Calculated properties

Hg4ZnSeTe4 (R3m), (11-20) surface, 4.5 Å film | r2SCAN (remark: doubtful: it includes the strain energy of another functional's geometry) | surface energy per unit area: 0.12 J m⁻²
Hg3SeTe2 (I-4m2), (100) facet, 6.8 Å film | PBEsol | surface energy per unit area: 0.20 J m⁻²
MgZnSe2 (R3m), (11-20) facet, 4.1 Å film | PBE0@PBE | ionization potential (IP): 7.18 eV
2H ε-gallium selenide, atomically thin sheet, 3 layers | HSE06@PBE | calculated energy gap: 1.95 eV; vs experimental value: GaSe (trilayer, P-6m2): band gap 2.3 eV (few layers, film, 3 layers, scanning tunnelling spectroscopy)
Hf2Ta2WC5 (Imm2) | RPBE (remark: doubtful: it includes the strain energy of another functional's geometry) | E_mix (ref. Ta4WC5 and Hf4WC5, both Immm): -14.99 meV per atom
SnCuO2 (P4mm), atomically thin sheet, 1 layer | PBE+D3(BJ) | cleavage energy Ecl: 0.36 J m⁻²
tantalum dioxyfluoride (P4_2/mmc) | PBEsol | mean atomic volume: 15.0 Å^3/atom
BaSr3F4I4 (I4mm) | PBE | E_form: -2.92 eV per atom
WMoS4 (C2/m), atomically thin sheet, 1 layer | PBE | calculated energy gap: 1.81 eV; vs experimental value: WMoS4 (alloy, P63/mmc): optical gap 1.87 eV (1 layer, reflectance contrast at room temperature)
Na4ClF3 (Pm-3m) | PBE | mean atomic volume: 16.1 Å^3/atom
MnNiAl2 (P4/mmm), (110) facet, 7.8 Å film | rev-vdW-DF2 (remark: doubtful: it includes the strain energy of another functional's geometry) | surface energy per unit area: 1.98 J m⁻²
rock-salt magnesium oxide, neutral H_i defect, 32-atom cell | HSE06@PBE (remark: doubtful) | calculated maximum gap around the Fermi energy: 2.464 eV; vs experimental value: undoped MgO (magnesia, Fm-3m): band gap 7.8 eV
ScGaN2 (P3m1), (11-20) facet, 10.2 Å film | PBE | E_vac − E_CBM: 2.49 eV
3R-copper indium oxide, N_O defect, 1 in 14 | PBE | net spin magnetization integrated over the cell: 0.999 μ_B | largest local magnetic moment (spin contribution): 0.189 μ_B
SnGeBi4Se8, atomically thin sheet | LDA (remark: doubtful) | work function φ: 5.79 eV
AlGaO3 (R3c) | PBEsol | volumetric mass density: 5.280 g cm⁻³ | mean nearest-neighbour distance: 1.885 angstrom | lattice parameter a: 4.888 angstrom | c: 13.20 angstrom | mean Al–neighbor distance (6 nearest neighbors): 1.923 angstrom | mean Ga–neighbor distance (6 nearest neighbors): 2.003 angstrom